Within PBE, ScInN$_{2}$ (space group P3m1) is found to have a heat of formation of -0.78 eV atom⁻¹.
TaNbS$_{5}$ (space group I4mm) was studied in MACE-MPA-0 (machine-learned potential), where its heat of formation equals -0.46 eV atom⁻¹.
Within MACE-MPA-0 (machine-learned potential), Mo3P (space group I-42m) is found to have a heat of formation of -0.35 eV atom⁻¹.
Mg$_{5}$Cu$_{2}$O$_{7}$ (space group C2/m) was studied in PBEsol, where its heat of formation equals -2.10 eV atom⁻¹.
Within r2SCAN, Hf$_{2}$Ta$_{3}$MoC$_{6}$ (space group Cm) (remark: doubtful: it includes the strain energy of another functional's geometry) is found to have a heat of formation of -0.75 eV atom⁻¹.
Within PBE+U, Li$_{5}$Cr$_{2}$Ni$_{5}$O$_{12}$ (space group C2) is found to have a heat of formation of -1.77 eV atom⁻¹.
NiAgCu2 (space group P2) was studied in LDA, where its heat of formation equals 0.14 eV atom⁻¹.
Cd4SSe3 (space group Cm) was studied in PBE+D3 (remark: doubtful: it includes the strain energy of another functional's geometry), where its heat of formation equals -0.63 eV atom⁻¹.
Ba$_{2}$ScSbS$_{6}$ (space group Fm$\bar{3}$m) was studied in PBEsol (remark: doubtful: it includes the strain energy of another functional's geometry), where its heat of formation equals -1.32 eV atom⁻¹.
Pb$_{2}$CrSe$_{2}$Te (space group P3m1) was studied in PBEsol, where its heat of formation equals -0.30 eV atom⁻¹.
Within PBE+U, MgGd$_{3}$Ni$_{14}$ (space group R3m) is found to have a heat of formation of -0.32 eV atom⁻¹.
LuAlS$_{3}$ (space group C2/m) was studied in RPBE (remark: doubtful: it includes the strain energy of another functional's geometry), where its heat of formation equals -1.42 eV atom⁻¹.
HfTa$_{4}$C$_{5}$ (tetratantalum hafnium pentacarbide) (space group Immm) was studied in MACE-MPA-0 (machine-learned potential), where its heat of formation equals -0.75 eV atom⁻¹.
TiSeN$_{2}$S (space group I$\bar{4}$m2) was studied in PET-OMat-S (machine-learned potential), where its heat of formation equals 0.01 eV atom⁻¹.
AuCu (space group P$\bar{6}$m2) was studied in PET-OMAD-S (machine-learned potential), where its heat of formation equals 0.02 eV atom⁻¹. As measured, AuCu (phase not stated) has a formation enthalpy of -4.46 kcal/mol (298.15 K).
Within LDA, TiNiSi$_{4}$ (space group R$\bar{3}$m) (remark: doubtful: it includes the strain energy of another functional's geometry) is found to have a heat of formation of -0.43 eV atom⁻¹.
Within rVV10, MoSnS$_{3}$Se (space group Pm) is found to have a heat of formation of -0.39 eV atom⁻¹.
Within r2SCAN, Ta2Nb2CN3 (space group Cm) is found to have a heat of formation of -1.04 eV atom⁻¹.
Within PBE, GaSc$_{2}$InN$_{4}$ (space group I4/mmm) is found to have a heat of formation of -0.84 eV atom⁻¹.
PtSi (platinum silicide) (space group Pm$\bar{3}$m) was studied in PBEsol (remark: doubtful: it includes the strain energy of another functional's geometry), where its heat of formation equals -0.27 eV atom⁻¹. Experimentally, PtSi (Pnma) has a formation enthalpy of -120 kJ/mol (298.15 K).
MnFe$_{2}$PtPd$_{8}$ (space group Pmm2) was studied in r2SCAN (remark: doubtful: it includes the strain energy of another functional's geometry), where its heat of formation equals -0.25 eV atom⁻¹.
Within r2SCAN, Cs2LiSbI6 (space group Fm-3m, no. 225) is found to have a heat of formation of -1.30 eV atom⁻¹.
Within LDA, ZnSnO2 (space group P4/nmm) is found to have a heat of formation of -1.46 eV atom⁻¹.
Within r2SCAN, CoCu (space group Pm$\bar{3}$m) (remark: doubtful: it includes the strain energy of another functional's geometry) is found to have a heat of formation of 0.31 eV atom⁻¹.